Calculated properties

L12 Pd3Au (Pm-3m), -1% biaxial strain in the (110) plane
functional: EAM (force field)
lowest zone-center optical phonon frequency (negative if imaginary): 110.2 cm⁻¹

trigonal Hf6O (P-31c), (0001)-plane biaxial strain: -1%
functional: DFT (PBEsol)
density of states within about 0.4 eV of the Fermi energy: 0.596 states/eV per atom
strain energy per atom: 3.252 meV atom⁻¹
average in-plane stress (tensile positive): -2.810 GPa

rock-salt magnesium monosulfide (Fm-3m)
functional: DFT (PBEsol)
m_e*: 0.34 m_0

monoclinic TaNbV2O10 (Pm), (100)-plane biaxial strain: +1.2%
functional: DFT (r2SCAN)
remark: doubtful: two programs disagree under PBEsol
smallest first-neighbour distance of vanadium: 1.589 angstrom

hexagonal Gd2Co9C6 (P6/mmm)
functional: PBE+U
highest spin magnetic moment among all atomic sites: 6.890 Bohr magnetons

trigonal ordered CdS0.5Se0.5 (P3m1)
functional: DFT (PBEsol)
volume: 26.5 A^3/atom

rhombohedral ordered In1.5Ga0.5O3 (R3), [0001], [11-20] shear strain component = +2.4%
functional: DFT (PBE)
strain energy per atom: 1.295 meV atom⁻¹
σ_shear: 1.390 GPa

rhombohedral manganous sulfide (R-3m), (0001) biaxial strain, ε_∥ = +3.6%, ε_⊥ = 0
functional: DFT-LDA
calculated E_gap: 0.41 eV

MoSnTe4 (P3m1)
functional: DFT (r2SCAN)
remark: doubtful: it includes the strain energy of another functional's geometry
enthalpy of formation: 0.02 eV atom⁻¹

MgCdS2 (P3m1), on the lattice of MgCdSe2
functional: RPBE
calculated lowest direct bandgap: 1.639 eV

tetragonal In4GaPAs4 (I4mm)
functional: DFT (r2SCAN)
density of states within about 0.2 eV of the Fermi energy: 0.519 states/eV per atom

trigonal Al5InAs6 (P31m)
functional: DFT (r2SCAN)
calculated E_gap: 1.92 eV

tetragonal MnCoAl2 (P4/mmm), (110)-plane biaxial strain: -1.2%
functional: DFT (PBEsol)
density of states within about 0.2 eV of the Fermi energy: 0.628 states/eV per atom
mean Fermi velocity ⟨v_F⟩: 3.202 10⁵ m/s
spin polarisation in the vicinity of the Fermi level: -62.14 %
highest spin magnetic moment among all atomic sites: 1.513 Bohr magnetons
strain energy per atom: 2.985 meV atom⁻¹
average in-plane stress (tensile positive): -3.559 GPa

W3Ge2Si4 (Cm), +2.25% biaxial strain in the (100) plane
functional: DFT (r2SCAN)
a-axis length: 12.07 angstrom
b lattice parameter: 4.702 angstrom
c lattice constant: 4.684 angstrom
mass per unit volume: 10.29 g/cm3
average distance from each atom to its closest neighbor: 2.612 angstrom
smallest first-neighbour distance of tungsten: 2.560 angstrom

TiNbGa2 (Pmmm), -2.25% biaxial strain in the (001) plane
functional: SevenNet-l3i5 (machine-learned potential)
lowest zone-center optical phonon frequency (negative if imaginary): 76.40 cm⁻¹

cubic barium metatitanate (Pm-3m)
functional: DFT (PBE)
volume: 13.1 A^3/atom
experiment: volume = 12.89 Å³/atom (diffraction)

tetragonal sodium tetrahydridoborate (P4_2/nmc), initial structure: P-421c
functional: DFT (PBE)
volume: 9.3 A^3/atom

rhombohedral ScB3P4 (R3m), under 3 GPa pressure
functional: GFN1-xTB (tight binding)
volume: 13.4 A^3/atom

monoclinic YScGa2N4 (Cm), under 3 GPa pressure
functional: DFT (PBE)
a-axis length: 10.47 angstrom
b lattice parameter: 3.135 angstrom
c lattice constant: 5.685 angstrom
mass per unit volume: 5.892 g/cm3
average distance from each atom to its closest neighbor: 2.112 angstrom
smallest first-neighbour distance of nitrogen: 1.989 angstrom

tetragonal CaSn2ZnO4 (P4mm)
functional: r2SCAN+rVV10
enthalpy of formation: -1.78 eV atom⁻¹

NbSSe, 2D form, fixed MoSSe cell
functional: DFT (PBE)
remark: doubtful
WF: 5.74 eV

orthorhombic CsAu2Br3 (Cmcm)
functional: HSE06@PBE
calculated E_gap: 2.32 eV

Hf2SnSiO8 (I-4m2)
functional: DFT (PBE)
reciprocal of the direction-averaged inverse hole effective mass: 3.572 m_0

rhombohedral LaNaO2 (R-3m), fixed LaCuO2 cell
functional: B3LYP
calculated E_gap: 3.41 eV

orthorhombic W4Mo3 (Fmm2), (001)-plane biaxial strain: -0.5%
functional: DFT (PBEsol)
a-axis length: 3.129 angstrom
b lattice parameter: 4.429 angstrom
c lattice constant: 31.28 angstrom
mass per unit volume: 15.68 g/cm3
average distance from each atom to its closest neighbor: 2.711 angstrom
smallest first-neighbour distance of molybdenum: 2.711 angstrom

AgScO2 (R-3m), on the lattice of KScO2
functional: DFT-LDA
calculated lowest direct bandgap: 1.779 eV

orthorhombic Cs7CrAs4 (Pmn2_1)
functional: DFT (PBE)
highest spin magnetic moment among all atomic sites: 0.000 Bohr magnetons

trigonal Zn3S2Se (P3m1), under 6 GPa pressure
functional: rSCAN
reciprocal of the direction-averaged inverse hole effective mass: 0.369 m_0

Mo2SSe3, sheet, +3% uniaxial strain along a shortest lattice vector, other dimensions held
functional: GFN1-xTB (tight binding)
strain energy per atom: 6.680 meV atom⁻¹
σ_2D (uniaxial, tensile positive): 2.135 N/m

monoclinic Cu2PdSn (P2_1/m), (001)-plane biaxial strain: +1%
functional: DFT (PBEsol)
density of states within about 0.2 eV of the Fermi energy: 0.349 states/eV per atom
strain energy per atom: 1.427 meV atom⁻¹
average in-plane stress (tensile positive): 1.757 GPa

Au (Im-3m)
functional: DFT (PBEsol)
volume: 17.1 A^3/atom
experiment: Au (Fm-3m): volume = 16.96 Å³/atom (diffraction)

hexagonal ThNiPb (P-62m)
functional: PET-OMat-S (machine-learned potential)
Hill-averaged shear modulus G_H: 30.24 GPa
Young's modulus E in the Hill approximation: 81.80 GPa
elastic stiffness c11: 125.0 GPa
elastic stiffness c12: 72.84 GPa
elastic stiffness c13: 74.53 GPa
elastic stiffness c33: 138.6 GPa